Ge2 Pt3 Sn1 Ti3 (I$\bar{4}$m2) by DFT (PBEsol) => bulk modulus 161 GPa
TiN (P63/mmc), started as NiAs type by SCAN => volume 10 Å³/atom [measured: TiN (Fm-3m): volume 9.51 Å³/atom (diffraction)]
Ge1 K1 P1 (P3m1) by DFT-LDA => lowest optical phonon at the zone centre (negative if imaginary) 107.8 cm⁻¹
Ag2 Zn3 (R$\bar{3}$m) by r2SCAN+SOC => volume 15 Å³/atom
KTlInTaSe4 (I222) by WC => volume 30 Å³/atom
Hf1 O8 Ti3 (C222) by SCAN+rVV10 (remark: doubtful: it includes the strain energy of another functional's geometry) => formation energy -3.6 eV/atom
Nb1 W1 (Fd$\bar{3}$m) by HSE12s => density of states within about 0.2 eV of the Fermi level 0.676 states/eV per atom, mean Fermi velocity 7.031 10⁵ m/s
Ge3 Si6 Sn1 (Imm2) by r2SCAN meta-GGA => formation energy 0.1 eV/atom
ditungsten nitride (P6$_{3}$/mmc), +1.5% biaxial strain in the (10-10) plane by PET-MAD-S 1.6 (machine-learned potential) => lowest optical phonon at the zone centre (negative if imaginary) 82.05 cm⁻¹
Bi1 Lu1 O3 (R$\bar{3}$), at 2 GPa by r2SCANh => computed smallest direct gap 3.634 eV
TiAgGa (Amm2), on the lattice of ScAgGa by HSE03 => computed band gap 0.0 eV
F3 Li3 Mo1 Se3 (R3) by DFT-LDA => density of states within about 0.2 eV of the Fermi level 0.044 states/eV per atom
B4 Hf1 Ti1 (P6/mmm) by WC => computed band gap 0.0 eV
Be1 Bi2 Cs2 K2 (R$\bar{3}$m) by optB88-vdW (remark: doubtful: it includes the strain energy of another functional's geometry) => formation energy -0.4 eV/atom
BF2 (P21/c), at 1 GPa by PBE0 => computed band gap 7.6 eV
La1 Lu1 P2 (R$\bar{3}$m) by PET-OMAD-S (machine-learned potential) => formation energy -1.4 eV/atom